With DFT (r2SCAN), we obtain for Ir₃Ru₂Mg (space group #99) a phonon-limited resistivity at 300 K of 15.8 μΩ cm.

Calculations on Ag₄CaNa (space group #216) with phonons alone in r2SCAN, at 300 K yield a mean free path of electrons at 300 K of 15.7 nm.

Calculations on Hg₂TeF₅ (space group #8) (wavelength: 633, thickness: 10) with r2SCAN, for the best-conducting or the mean polarisation yield an energy of the lowest plasmon for the best-conducting or the mean polarisation of 1.98 eV.

Calculations on ordered Ge₀.₅Si₀.₅As (space group #160) (temperature: 300) with Boltzmann equation in r2SCAN+D4 yield a mean lattice thermal conductivity at 300 K by the Boltzmann equation in r2SCAN of 42.07 W/(m K), a lattice thermal conductivity in r2SCAN with dispersion forces at 300 K in the worst direction of 3.23 W/(m K), a ratio of the best direction's lattice thermal conductivity to the worst's at 300 K by the Boltzmann equation in r2SCAN of 19.03, a mean width of the phonons, as a share of their frequency, in r2SCAN with dispersion forces at 300 K of 0.3 % and a share of the lattice thermal conductivity that is tunnelling between modes at 300 K by the Boltzmann equation in r2SCAN of 0.06 %.

Calculations on Al₃MgSiP₅ (space group #4) with DFT (r2SCAN) yield a volume of 20.7 Å³/atom.

Calculations on Cu₂YLi₂Te₄ (space group #164) (gap: HSE06, wavelength: 248, period: 100, width: 30, height: 150) with Meep, on r2SCAN yield a wire-grid extinction ratio at 248 nm of 40.9 dB and a wire-grid transmittance at 248 nm of 41 %.

Calculations on a (211)-oriented surface of Ca₄Sb₂S (space group #122) with r2SCAN+rVV10 yield a surface energy of 0.78 J/m2.

With strained cells' stresses (r2SCAN+rVV10), we obtain for rhombohedral As₂Te₃ (temperature: 600, bands: hse06, carriers: electrons, doping: 19) a longitudinal modulus, as AMSET was given it of 64 GPa.

With r2SCAN+rVV10, we obtain for GeAsTe₃ (space group #160) a formation energy of 0.00 eV/atom.

With DFT (r2SCAN), we obtain for BeGeAs₂ (space group #122) a density of 4.86 g/cm³, an energy above competing phases of -66 meV/atom and a cohesive energy of 3.60 eV/atom.

Calculations on a (111)-oriented surface of Al₂Fe₂SiB₆ (space group #65) with DFT-PBEsol yield a surface energy of 1.51 J/m2.

Calculations on SnNiSe (space group #198) with HSE06 with spin-orbit coupling yield a narrowing of HSE06's band gap by spin-orbit coupling of 0.00 eV.

With DFT (r2SCAN), we obtain for Nb₂ZrO (space group #129) a formation energy of -1.35 eV/atom.

With DFT (r2SCAN), we obtain for La2Pd5GaO2 (space group I4/mmm) a bulk modulus of 99 GPa.

Calculations on Ti₇N₈ (space group #225) with DFT (r2SCAN) yield a volume of 9.9 Å³/atom.

With Boltzmann equation in r2SCAN+D4, we obtain for 2H-MoTe2 (space group P63/mmc) a share of the lattice thermal conductivity that is tunnelling between modes at 300 K by the Boltzmann equation in r2SCAN of 0.11 %, a mean lattice thermal conductivity at 300 K by the Boltzmann equation in r2SCAN of 18.41 W/(m K), a mean width of the phonons, as a share of their frequency, at 300 K by the Boltzmann equation in r2SCAN of 0.40 %, a lattice thermal conductivity in its worst direction at 300 K by the Boltzmann equation in r2SCAN of 2.01 W/(m K) and a ratio of the best direction's lattice thermal conductivity to the worst's at 300 K by the Boltzmann equation in r2SCAN of 13.26. In experiments on MoTe2 (P63/mmc), the thermal conductivity is 19 W/(m K) (single crystal, in the basal plane, 300 K, beam-offset TDTR).